First-principles data

When ZrPtS4 (P2/m) (-0.5% uniaxial strain along [001]) is calculated with optB88-vdW, the hole eff. mass (directional harmonic avg.) is 0.639 m_e.

We ran GGA-PBEsol on IrPt₃ (P4/nmm) and found that its unit-cell edge length a is 2.745 Å, its unit-cell parameter c is 15.70 Å, its D_calc is 21.83 g cm⁻³ and its average nearest-neighbor distance is 2.723 Å.

We ran HSE on chromium diarsenide (Pnn2) (P = 7.5 GPa) and found that its calculated VBM–CBM gap is 0.00 eV.

We ran DFT-LDA on TiAlO3 (R3m) and found that its largest atomic spin magnetic moment is 0.761 μB.

When rhombohedral copper scandium oxide is calculated with GGA-PBEsol, the heat of formation is -2.44 eV/atom.

When KLiCdO₂ (C2/m) is calculated with HSE, the m_e* is 0.42 m_e.

When C₁₂H₁₆CdN₂O₈ (C2/m) (P = 4.5 GPa) is calculated with rVV10, the volume per atom is 8.3 Å^3/atom. As measured, C12H16CdN2O8 (C2/m) at ambient pressure has a volume of 9.86 Å³/atom (293 K, diffraction).

When Y₂Sb (P4/nmm) is calculated with PET-MAD-S 1.6 (machine-learned potential), the second-order elastic constant C44 is 28.56 GPa, the Voigt-Reuss-Hill Poisson ratio ν_VRH is 0.256, the longitudinal sound velocity v_l (polycrystalline) is 4.252 km/s, the v_t (polycrystal) is 2.436 km/s and the Debye temperature from elastic constants is 263.7 K.

When Ge6SnSe8 (R-3) (+2.4% shear strain between [1-100] and [0001]) is calculated with rev-vdW-DF2 (remark: doubtful: the gap is so narrow that the bands may be inverted), the hole eff. mass (directional harmonic avg.) is 0.970 m_e.

We ran GGA-PBEsol on PtAu (Cmmm) and found that its volume per atom is 16.1 Å^3/atom.

When W4Ge3Si5 (Cm) is calculated with r²SCAN, the heat of formation is -0.12 eV/atom.

When Pb₂Cr₃As₂O₂ (I-4m2) (biaxial ε_∥ = -2%, (001) plane) is calculated with HSE (remark: doubtful), the calculated VBM–CBM gap is 0.00 eV.

We ran HSE06+D3(BJ) on stibnite Sb2S3 (Pnma) (+1.5% biaxial strain in the (100) plane) and found that its calculated minimum direct band gap is 1.964 eV. Experimentally, unstrained Sb2S3 (Pnma) has a smallest direct gap of 1.72 eV (single crystal, optical absorption).

We ran HSE06+D3 on C₂₈H₁₀F₈Se₄ (P2₁/c) and found that its D_calc is 2.226 g cm⁻³, its average nearest-neighbor distance is 1.286 Å, its unit-cell edge length a is 6.269 Å, its b-axis length is 5.190 Å, its unit-cell parameter c is 37.67 Å and its cell angle beta (conventional cell) is 97.64 deg.

We ran GGA-PBEsol on ordered Si₂.₅Ge₁.₅C (R3m) and found that its density of states within about 0.2 eV of the Fermi energy is 0.152 states/eV per atom.

When IrNi₄CuAl₄ (Cm) (biaxial ε_∥ = +3%, (100) plane) is calculated with WC, the density of states within about 0.2 eV of the Fermi energy is 0.530 states/eV per atom.